Calculated properties

Y3Sc2Ge3 in P63/mcm / r²SCAN / modulus of rigidity: 61 GPa / Young's modulus of elasticity: 146 GPa
ZrCo2Ge2 in I4/mmm / r²SCAN / formation enthalpy: -0.4 eV/atom
K2NaAlAs2(010) surface in Ibam, #72 / r²SCAN+rVV10 / IP: 2.1 eV
ThOTe (thorium oxytelluride) in P4/nmm, #129 / HSE06 / theoretical minimum direct band gap: 0.89 eV; vs expt.: optical gap 1.45 eV (at an unstated temperature, by optical absorption, on a single crystal)
paraelectric LiNbO3 in R-3c / HSE06 / theoretical electronic band gap: 3.9 eV; vs expt.: LiNbO3 (R3c): optical gap 3.91 eV (UV absorption edge at an absorption coefficient of 20 cm-1)
BeS in Cc / r²SCAN / energy above the convex hull of competing phases: 73 meV atom⁻¹
Sc3Ti3N5 in P21/m, #11 / r²SCAN / volumetric mass density: 4.64 g cm⁻³ / energy above the convex hull of competing phases: 43 meV atom⁻¹ / energy of cohesion: 6.46 eV/atom / DOS at the Fermi level: 0.35 per eV per atom
ScTh3N5 in P3m1, #156 / HSEsol / volume: 16 A^3/atom
TiW2MnFe5Al3 in I-4m2, #119 / r²SCAN / magnetization M: 0.0 μB per atom
RhTc2O6 in P-31m / r²SCAN / energy above the convex hull of competing phases: 47 meV atom⁻¹ / DOS at the Fermi level: 0.41 per eV per atom
In(SeO4)(OH) in P-1, #2, (100)-oriented surface, against: Si / HSE06, as a correction to r²SCAN+rVV10 (remark: about 0.9 eV less on a face of like energy) / ionization potential from the HSE06 hybrid functional: 10.76 eV / E_vac − EC (HSE06): 5.90 eV
Tl2UO4 in Cmce / r²SCAN / modulus of rigidity: 10 GPa / Young's modulus of elasticity: 27 GPa
Na11V4O16 in Pm / r²SCAN+U / formation enthalpy: -2.2 eV/atom
CoNiSn in P63/mmc / r²SCAN / volumetric mass density: 9.47 g cm⁻³ / energy above the convex hull of competing phases: 157 meV atom⁻¹ / energy of cohesion: 4.20 eV/atom / DOS at the Fermi level: 0.30 per eV per atom
Ag2Ta6N5 in P-3m1, #164 / LDA / bulk modulus: 273 GPa
LaYAl2O6 in Pmn21 / r²SCAN / hole self-trapping energy: 0.51 eV / hole polaron level above the VBM: 1.48 eV
scheelite-type barium molybdate(112) surface / r²SCAN / surface energy σ: 0.5 J m⁻²
Ti2PtAuBN in P-3m1 / r²SCAN / magnetization M: 0.0 μB per atom
LiCo2O4 in Imma, #74 / r²SCAN+U / max. atomic moment: 1.07 μB / net magnetization: 0.00 T / min(E_non-FM) − EFM: -18 meV per magnetic atom
PbLa3Mo6O24 in P1, #1 / r²SCANh / formation enthalpy: -2.5 eV/atom
La3Zn3As3N2 in P21/m, #11 / r²SCAN+rVV10 / volume: 21 A^3/atom
NaCu15Zn8Sn8OTe7Se24 in P1 / HSEsol / formation enthalpy: -0.5 eV/atom
ThNi3 in Immm, #71 / r²SCAN+rVV10 / bulk modulus: 145 GPa
NaSc2Ti6Mo2N11 in R-3m, #166 / r²SCAN / volume: 10 A^3/atom
BeIn15As15Se in R3m / HSEsol / formation enthalpy: -0.3 eV/atom
LuPuO4 in C2/m / r²SCAN / max. atomic moment: 2.87 μB / net magnetization: 0.48 T / min(E_non-FM) − EFM: 1 meV per magnetic atom
Cu2Ga in R3m, #160 / PBEsol / modulus of rigidity: 68 GPa / Young's modulus of elasticity: 175 GPa
Zn2Sb(BO3)3 in C2/c, #15 / DD-r²SCANH with spin-orbit coupling / theoretical electronic band gap: 5.8 eV
Sr2LaO3 in I4/mmm, #139 / r²SCAN+rVV10 / bulk modulus: 110 GPa
Li4Cu2SbAsS8 in P1, #1 / r²SCAN / volume: 20 A^3/atom
C12As4N12BrF31 in P1, #1 / HSE06+D3 / theoretical minimum direct band gap: 4.93 eV / volumetric mass density: 2.51 g cm⁻³
Na2CaGeO4 in I-4, #82 / HSE06 / volume: 15 A^3/atom